Simulation summary

SG4 predicts that PdAg7 (space group Fm-3m) has an enthalpy of formation of -0.03 eV per atom. r²SCAN gives VRuIr6 (space group P4/mmm) an enthalpy of formation of -0.25 eV per atom. In experiments on unstrained GeSe2 (P21/c), the band gap is 2.5 eV (crystalline). HSE predicts that GeSe2 (space group I-42d) (at the lattice parameters of GeS2) has a computed direct band gap of 1.875 eV. GGA-PBEsol predicts that KMg2Cd2Sb3 (space group R-3m) has an elastic modulus C33 of 41.32 GPa, an elastic modulus C44 of 14.04 GPa, a Poisson's ratio (Hill) of 0.251, a vL (polycrystal) of 3.380 km s⁻¹, a polycrystalline transverse sound velocity of 1.950 km s⁻¹ and a Debye temperature derived from elastic moduli of 207.7 K. HLE17 gives Rb2SiP2 (space group Ibam) a hole conductivity effective mass (directional harmonic mean) of 1.238 mₑ. PBEsol+D3(BJ)+SOC gives wurtzite MgSe (space group P63mc) (biaxially strained by -1.5% in the (10-10) plane) a volume per atom of 25.0 Å3/atom. HSE gives CdHe2SnF6 (space group Fm-3m) (remark: without LO-TO splitting) a top zone-centre optical mode of 633 cm⁻¹. rVV10 predicts that HfRuI6 (space group P-31m) (biaxially strained by -0.75% in the (0001) plane) has an elastic strain energy of 0.414 meV per atom and a direction-averaged in-plane stress σip (positive for tension) of -0.251 GPa. r²SCAN predicts that MgY2Ag (space group P4/mmm) has an intrinsic resistivity at 300 K of 41.6 μΩ·cm. Experiment gives AlCl3 (C2/m) at ambient pressure a volume of 22.09 Å³/atom (diffraction). vdW-DF2 predicts that AlCl3 (space group R-3) (under 4.5 GPa) has a volume per atom of 20.5 Å3/atom. GGA-PBEsol gives AlB3P4 (space group Cm) a volume per atom of 13.6 Å3/atom. GGA-PBEsol gives Ag10PtAu (space group Fmmm) (biaxially strained by +3% in the (100) plane) (remark: without LO-TO splitting) a top zone-centre optical mode of 183 cm⁻¹. r2SCANh gives BaAl2SiSe6 (space group P1) (+2.4% (010) biaxial strain, out-of-plane dimension fixed) a computed band gap of 3.64 eV. HISS gives Zr2TaNbGe2 (space group Immm) a B0 of 168 GPa. rVV10 gives Cu2Br3Cl (space group Pm) a vL (polycrystal) of 2.732 km s⁻¹, a polycrystalline transverse sound velocity of 1.429 km s⁻¹ and a Debye temperature derived from elastic moduli of 163.4 K. TASK predicts that MgAg2SiSe4 (space group I-42m) has a computed band gap of 0.59 eV. GFN1-xTB (tight binding) predicts that ordered In0.6Al0.4P (space group R3m) has a volume per atom of 24.4 Å3/atom. In experiments on unstrained BaZnO2 (P3121), the volume is 16.84 Å³/atom (diffraction). GGA-PBEsol predicts that BaZnO2 (space group Cmcm) (+2% biaxial strain in the (010) plane) has a volume per atom of 15.5 Å3/atom. HSE06+D3(BJ) gives Sn4TiS4Se6 (space group P3m1) (+0.75% biaxial strain in the (0001) plane) a computed direct band gap of 1.068 eV, an elastic strain energy of 1.230 meV per atom and a direction-averaged in-plane stress σip (positive for tension) of 1.128 GPa. r²SCAN predicts that YNaSTe (space group R3m) (remark: without LO-TO splitting) has a top zone-centre optical mode of 253 cm⁻¹. HSEsol gives Ti2MoAu (space group P4/mmm) a wavenumber of the lowest-lying optical phonon at the Brillouin zone centre (negative if imaginary) of 120.6 cm⁻¹. SevenNet-l3i5+D3(BJ) (machine-learned potential) gives BiCuO2 (space group P63/mmc) a Hill-averaged shear modulus GH of 18.25 GPa, a Young's modulus (Voigt–Reuss–Hill average) of 51.76 GPa, an elastic modulus C11 of 123.1 GPa, an elastic modulus C12 of 69.79 GPa, an elastic modulus C13 of 100.2 GPa and an elastic modulus C33 of 243.8 GPa. PET-MAD-S 1.6 (machine-learned potential) gives Rb2ZnGeSe4 (space group I-42m) (biaxially strained by -1% in the (100) plane) an elastic strain energy of 1.234 meV per atom and a direction-averaged in-plane stress σip (positive for tension) of -0.696 GPa. r²SCAN predicts that ordered In0.5Ga0.5P0.75Sb0.25 (space group Amm2) has a lattice parameter a of 4.102 Å, a cell length b of 8.285 Å, a c-axis length of 11.78 Å, a crystal density of 4.843 g/cm3 and an average nearest-neighbor distance of 2.473 Å. MACE-MPA-0 (machine-learned potential) gives Hf2V3Ag (space group R-3m) a volume per atom of 16.9 Å3/atom. GGA-PBEsol gives TiNbWRu (space group Pmmm) a Poisson's ratio (Hill) of 0.314, a vL (polycrystal) of 5.693 km s⁻¹, a polycrystalline transverse sound velocity of 2.967 km s⁻¹ and a Debye temperature derived from elastic moduli of 397.4 K. r²SCAN gives ordered Ta0.75Nb0.25AsP (space group P1) a largest normal-mode wavenumber at the simulation cell's Brillouin-zone center of 377.6 cm⁻¹ and a mixing energy relative to NbAsP and TaAsP in the C2/m structure of -0.344 meV per atom. GGA-PBEsol gives RbCd2BO3BrCl (space group R3) a static relative permittivity of 5.9. r²SCAN predicts that Sr2IrRuFe2Ge4 (space group C222) (remark: doubtful) has a wavenumber of the lowest-lying optical phonon at the Brillouin zone centre (negative if imaginary) of 31.03 cm⁻¹. GGA-PBEsol gives beta-Y2Si2O7 (biaxially strained by +1.5% in the (100) plane) an elastic strain energy of 3.413 meV per atom and a direction-averaged in-plane stress σip (positive for tension) of 2.820 GPa. GGA-PBEsol predicts that ordered LiBaSb0.5As0.5 (space group P-6m2) (remark: doubtful) has a one-third of the trace of the high-frequency dielectric tensor of 10.39, an isotropic average of the lattice thermal conductivity tensor at room temperature of 1.820 W/mK, a basal-plane (⊥ c) lattice thermal conductivity at room temperature of 1.876 W/mK, a c-axis lattice thermal conductivity at room temperature of 1.708 W/mK, an average κL at room temperature (isotopically pure) of 1.844 W/mK and a zero-frequency electronic refractive index (directional average) of 3.224. In the lab, Hf3S5Se (alloy, P-3m1) shows a band gap of 1.73 eV (300 K, optical absorption edge). LDA gives Hf3S5Se (space group Cm) a computed direct band gap of 0.864 eV.